DFT results

## Sc4Co3 (R-3m)
SevenNet-0 (machine-learned potential) results
volume: 17 Å³/atom

## C16H10O4S10 (P-1)
r²SCAN+D3(BJ) results
volume: 13 Å³/atom
observed: volume 13.41 Å³/atom (110 K, diffraction)

## BaPb2Te3 (P-3m1)
HSE06 results
calculated band gap: 1.6 eV

## wurtzite ZnTe (P63mc), -2% [11-20] uniaxial strain
AM05 results
mean electron effective mass: 0.09 m_e
observed: unstrained ZnTe (phase not stated): electron mass 0.122 m_e (3.5 K, cyclotron resonance)

## RuPtRhAl (F-43m)
rVV10 results
volume: 15 Å³/atom

## chalcopyrite BeCN2
r2SCAN results
calculated smallest direct gap: 4.346 eV

## MgZrCoIn (P4/nmm)
PBEsol+DMFT results
calculated band gap: 0.0 eV

## Sb2Se2Te (R-3m)
HSE06+D3 results
lattice constant a: 4.090 Å
lattice constant c: 29.69 Å
density: 6.128 g/cm³
mean distance to the nearest neighbour: 2.856 Å
shortest distance from Te to its first shell of neighbours: 3.127 Å
longest distance from Te to its first shell of neighbours: 3.127 Å
observed: a = 4.115 Å (tetradymite type)

## Nb4VB6 (Cmmm)
PBEsol results
density of states within about 0.4 eV of the Fermi level: 0.332 states/eV per atom

## Na2ZnSnS4 (I-42m)
AK13 results
median energy of the optical transitions: 7.533 eV

## RhCuAl3 (I4mm)
PET-OMat-S (machine-learned potential) results
remark: without LO-TO splitting
highest zone-center phonon frequency: 385 cm-1

## Mn3AlTe6 (Pm), at 1.5 GPa
LDA results
density of states within about 0.2 eV of the Fermi level: 0.545 states/eV per atom
spin polarisation near the Fermi level: -27.69 %
largest spin moment on one atom: 3.154 μB

## La3RhTe2 (I4/mmm)
HSE06 results
lowest optical phonon at the zone centre (negative if imaginary): -34.90 cm⁻¹

## Ag2CdSiTe4 (C2)
PBEsol results
remark: doubtful: it relaxed to a cell whose proportions differ from the given one's by over 8%
volume: 31 Å³/atom

## Nb2MnFeIr2Al2 (P-4m2)
r2SCAN results
elastic constant C13: 168.6 GPa
elastic constant C33: 342.5 GPa
elastic constant C44: 125.0 GPa
largest spin moment on one atom: 1.690 μB
orbital moment of the most magnetic element: -0.002 μB
Poisson's ratio (Hill average): 0.294

## FeCu3C6N6 (P-31m), (11-20)-plane biaxial strain: -1%
PET-OMat-S (machine-learned potential) results
energy relative to the unstrained cell: 0.528 meV/atom
mean in-plane stress, positive in tension: -0.442 GPa

## C4H5NO3 (P212121)
rVV10 results
remark: doubtful
hole mass (harmonic mean over directions): 7.508 m_e

## NaScAg2Cl6 (R3), under an applied pressure of 1.5 GPa
PBEsol results
calculated band gap: 2.5 eV

## IrAgCu2Al4 (P3m1)
HSEsol results
calculated band gap: 0.0 eV

## CePtIn2 (Cmcm)
optPBE-vdW results
remark: doubtful: the average over energy may be far from the value at the Fermi level itself, and can even change the other way
density of states within about 0.2 eV of the Fermi level: 2.252 states/eV per atom

## B2 VRu (Pm-3m), started as P4/mmm
r2SCAN results
volume: 13 Å³/atom
observed: volume 13.37 Å³/atom (diffraction)

## UPt2Ge2 (I4/mmm)
PBEsol results
formation energy: -0.4 eV/atom

## Co2Cu5Al (R-3m), -0.75% [0001] uniaxial strain
MACE-MPA-0 (machine-learned potential) results
energy relative to the unstrained cell: 0.438 meV/atom
uniaxial stress, positive in tension: -1.551 GPa

## PtB (R-3m)
r²SCAN-L results
density of states within about 0.2 eV of the Fermi level: 0.180 states/eV per atom
mean Fermi velocity: 4.010 10⁵ m/s

## Au3Ge (I4/mcm), under an applied pressure of 9 GPa
MS-B86bl results
density of states within about 0.4 eV of the Fermi level: 0.372 states/eV per atom

## Pb2STe (Fddd), I-4m2 configuration
HSE06 results
lattice constant a: 6.297 Å
lattice constant c: 12.43 Å
density: 7.739 g/cm³
mean distance to the nearest neighbour: 2.973 Å

## GaAl4PAs4 (Imm2)
r2SCAN results
longitudinal speed of sound in a polycrystal: 6.113 km/s
transverse speed of sound in a polycrystal: 3.524 km/s
elastic Debye temperature: 413.6 K

## Nb15V (Cmmm), shear strain of +4.5% between the [001] and [100] directions
PBEsol results
remark: doubtful
energy relative to the unstrained cell: 2.680 meV/atom

## post-aragonite CaCO3 (Pmmn), under an applied pressure of 4 GPa
PBEsol results
remark: doubtful
mean electron effective mass: 1.73 m_e

## Mg2Y2Rh4SnSi3 (P-1), P-1 site ordering, fraction of unlike pairs = 42%
PBEsol results
formation energy: -0.8 eV/atom

## MgCu2SiSe4 (Pmn21), +1% [010] uniaxial strain
PBEsol results
hole mass (harmonic mean over directions): 0.379 m_e
energy relative to the unstrained cell: 0.411 meV/atom
uniaxial stress, positive in tension: 0.632 GPa

## C12H8AuN5O3 (C2), (001)-plane biaxial strain: -0.75%
r²SCAN+D3(BJ) results
volume: 11 Å³/atom